At the GW (G₀W₀@PBE) level, Ti2Si3C5 [P3m1] shows a theoretical band gap of 1.5 eV.
According to AM05, MoNbN2 [P-3m1] (biaxially strained by -2% in the (0001) plane) has a density of states within about 0.2 eV of the Fermi level of 0.372 states/eV per atom, a mean Fermi velocity of 6.364 10⁵ m/s, an energy relative to the unstrained cell of 18.93 meV/atom and a mean in-plane stress, positive in tension of -15.59 GPa.
At the DFT (PBEsol) level, ordered NiGe0.5Si0.5 [P21/m] (ε_biax = +2% in the (001) plane, all other strains zero) shows a theoretical band gap of 0.0 eV.
According to PBE+D3(BJ), MoSTe [R3m] (remark: without LO-TO splitting) has a top optical phonon of 414 cm⁻¹.
At the DFT (PBE) level, SrPb2Cl6 [I4/mmm] shows a mean electron mass of 1.02 electron masses.
At the DFT (PBEsol) level, Ta2SrAg2Te7 [I4/mmm] shows an energy of formation of -0.2 eV per atom.
According to PET-OMat-S (machine-learned potential), MnRu3O8 [C2/m] has a bulk modulus of 193 GPa.
At the GLLB-SC level, Na2GeO3 [Cmc21] (biaxially strained by -1.5% in the (001) plane) (remark: doubtful) shows a hole mass (harmonic mean over directions) of 4.174 m_e.
At the GFN1-xTB (tight binding) level, ordered Hf0.25Zr0.75Se2 [P-4m2] (at p = 1.5 GPa) shows a volume of 24 Å³ per atom.
At the r2SCAN meta-GGA level, ordered W0.5Mo0.5Te2 [Pmma] (+1% strain along [001], no Poisson relaxation) shows a theoretical smallest direct gap of 0.942 eV.
According to DFT (PBEsol), hcp Mo has a volume of 16 Å³ per atom. Measurements on Mo (Im-3m) find a volume of 15.59 Å³/atom (diffraction).
According to r2SCAN+rVV10, Sb2S3 [C2/m] has a theoretical smallest direct gap of 1.385 eV. Measurements on Sb2S3 (Pnma) find a smallest direct gap of 1.72 eV (single crystal, optical absorption).
According to r2SCAN meta-GGA, C15 Al2Ca [Fd-3m] has an energy of formation of -0.4 eV per atom. When it is measured, the formation enthalpy is -100 kJ/mol, or -0.346 eV/atom.
At the DFT (PBEsol) level, ordered Ge1.5Si1.5N4 [Cc] (ε_biax = -1.5% in the (100) plane, all other strains zero) shows a mean distance to the nearest neighbour of 1.754 Å, a shortest distance from N to its first shell of neighbours of 1.720 Å and a longest distance from N to its first shell of neighbours of 1.845 Å.
At the DFT-LDA level, ordered Ta0.5Nb0.5Bi [Imm2] shows a volume of 22 Å³ per atom.
At the rigid-ion Morse (force field) level, Sn2ZrBa3O9 [P-3m1] shows a bulk modulus of 161 GPa.
According to DFT (PBEsol), Ni2PtRu [R-3m] (at the lattice parameters of CoPtNi2) has a density of states within about 0.2 eV of the Fermi level of 1.231 states/eV per atom and a mean Fermi velocity of 3.399 10⁵ m/s.
According to DFT (PBEsol), ScInO3 [R32] (+1.6% uniaxial strain along [11-20]) has a lattice constant a of 5.404 Å, a lattice constant c of 14.40 Å, a density of 5.622 g/cm³, a mean distance to the nearest neighbour of 2.096 Å, a shortest distance from O to its first shell of neighbours of 2.067 Å and a longest distance from O to its first shell of neighbours of 2.288 Å.
According to LAK, Pb3HfZr2O9 [P3m1] (+1.5% biaxial strain in the (0001) plane) has a theoretical band gap of 3.6 eV.
According to WC, PbSi4C5 [R3m] (remark: doubtful: it includes the strain energy of another functional's geometry) has an energy of formation of 0.3 eV per atom.
According to PBE0, ε-InSe [P-6m2] has a theoretical smallest direct gap of 1.598 eV. Experimentally, InSe (P-6m2) has a band gap of 1.31 eV (4 K, near-band-edge photoluminescence peak).
At the PBE+D3(BJ) level, MgZn2O3 [Cmc21] (+3% biaxial strain in the (001) plane, other dimensions held) shows a mean electron mass of 0.22 electron masses.
At the r2SCAN meta-GGA level, ReWCr2Zr2 [C2/m] shows an energy of formation of -0.1 eV per atom.
According to PET-OMAD-S+D3(BJ) (machine-learned potential), Mg2SiO4 [Fd-3m] (+1% uniaxial strain along [001]) has a volume of 9 Å³ per atom. As measured, unstrained Mg2SiO4 (Fd-3m) has a volume of 9.36 Å³/atom (diffraction).